Calculations on a (010) slab of orthorhombic Cd₂MgSSe₂ (space group Cmc2₁) (3.6 Å film) with DFT (r2SCAN) yield an ionization energy of 6.09 eV.
With DFT-PBEsol, we obtain for a (100) slab of tetragonal BaMgO₂ (space group P4/nmm) (11.8 Å film) an ionization energy of 4.12 eV.
With HISS, we obtain for a (11-20) slab of rhombohedral I₂RbTl (space group R3m) (9.8 Å film) an ionization energy of 5.91 eV.
Calculations on a (100) slab of monoclinic HfS₄W (space group P2₁) (11.3 Å film) with DFT-PBEsol yield an ionization energy of 4.93 eV.
With r2SCAN+rVV10, we obtain for a (010) slab of orthorhombic AgF₈GaNi₂ (space group Cmmm) (10.1 Å film) an ionization energy of 6.25 eV.
Calculations on the (110) surface of Rb2RhCo2S4 (space group Fmmm) (9.8 Å film) with HISS yield an ionization energy of 4.47 eV.
Calculations on a (110)-oriented slab of Pb₃Se₄Sn (about 12 Å thick ({100} on the underlying cubic axes)) with DFT (r2SCAN) yield an ionization energy of 4.25 eV.
Calculations on a (100) slab of orthorhombic silver tetrathioarsenate (Ag₃AsS₄) (space group Pmn2₁) (15.5 Å film) with DFT-PBEsol yield an ionization energy of 5.64 eV.
With hybrid DFT (HSE06), we obtain for a (100) slab of tetragonal CeCuOTe (space group P4/nmm) (4.0 Å film) an ionization energy of 3.91 eV.
Calculations on the (001) surface of ScCrO3 (space group Pnma) (5.0 Å film) with DFT (r2SCAN) (remark: not the ground state) yield an ionization energy of 5.21 eV.
Calculations on the (100) surface of Ba4SbTe2Br (space group I4/mmm) (10.3 Å film) with DFT (LDA) yield an ionization energy of 3.48 eV.
Calculations on a (11-20) slab of rhombohedral As₂Sn₂Sr (space group R-3m) (8.4 Å film) with DFT (LDA) yield an ionization energy of 4.09 eV.
With DFT-PBEsol, we obtain for a (100) slab of tetragonal AgAuH₆Rb₂ (space group I4/mmm) (11.7 Å film) an ionization energy of 4.31 eV.
With hybrid DFT (HSE06), we obtain for a (11-20) slab of trigonal O₆SnSrTe (space group P312) (5.3 Å film) an ionization energy of 7.26 eV.
Calculations on a (010) slab of orthorhombic Cd₂HgTe₃ (space group Imm2) (20.7 Å film) with DFT (LDA) yield an ionization energy of 5.15 eV.
Calculations on a (11-20) slab of trigonal HgSeTeZn (space group P3m1) (8.6 Å film) with hybrid DFT (HSE06) yield an ionization energy of 5.77 eV.
Calculations on a (11-20) slab of rhombohedral F₆FrRh (space group R-3) (4.0 Å film) with DFT (r2SCAN) yield an ionization energy of 7.57 eV.
With MS0, we obtain for the (11-20) surface of PbCdSnS3 (space group P3m1) (6.0 Å film) an ionization energy of 4.92 eV.
With HISS, we obtain for a (100) slab of tetragonal Al₃AsSb₂ (space group I-4m2) (8.5 Å film) an ionization energy of 5.58 eV.
With MS-B86bl, we obtain for a 2D sheet of monoclinic S₄TeZr (space group C2/m) (1 layer) an ionization energy of 5.92 eV.
Calculations on a (100) slab of tetragonal ordered CdS₀.₈Te₀.₂ (space group I-4m2) (4.2 Å film) with HSE12 yield an ionization energy of 5.93 eV.
Calculations on a (001) slab of tetragonal indium monophosphide (InP) (space group P4₂/mnm) (6.2 Å film) with HISS yield an ionization energy of 5.69 eV. When InP (F-43m) is measured, the ionisation energy is 5.7 eV (photoemission threshold).
With DFT-PBEsol, we obtain for a 2D sheet of tetragonal I₂O₂Sr₂Zn (space group I4/mmm) (2 layers) an ionization energy of 5.21 eV.
With vdW-DF, we obtain for the (110) surface of ScInZnSe3 (space group Cmcm) (7.5 Å film) an ionization energy of 5.29 eV.
With HSE06+D3(BJ), we obtain for a 2D sheet of monoclinic HfS₂Se₂Zr (space group C2/m) (2 layers) an ionization energy of 6.46 eV.
Calculations on a (100) slab of monoclinic Cd₃S₄Se₂Zn₃ (space group C2) (18.1 Å film) with HSE12 yield an ionization energy of 6.72 eV.
Calculations on a (111) slab of ceria (ceric oxide) (space group Fm-3m) (6.2 Å film) with PBEsol+D3(BJ) yield an ionization energy of 6.27 eV. As measured, CeO2 (Fm-3m) has an ionisation energy of 7.7 eV (film, (111) face, photoelectron spectroscopy).
Calculations on As substituting for P in a sheet of NaAlP2Se6 (25% As) with hybrid DFT (HSE06) yield an ionization energy of 6.74 eV.
With DFT-PBEsol, we obtain for a (100) slab of monoclinic Al₂AsIn₃P₄ (space group C2) (9.1 Å film) an ionization energy of 4.65 eV.
Calculations on a (010) slab of monoclinic HOSeY (space group P2₁/m) (9.9 Å film) with HISS yield an ionization energy of 5.67 eV.
Calculations on a (10-11) slab of rhombohedral tin sesquiselenide (Sn₂Se₃) (space group R-3c) (5.8 Å film) with N12-SX (remark: doubtful: this k-mesh is coarse for a metal) yield an ionization energy of 5.33 eV.
With hybrid DFT (HSE06), we obtain for a (10-10) slab of trigonal CsMo₂O₈V (space group P-3m1) (4.9 Å film) an ionization energy of 6.16 eV.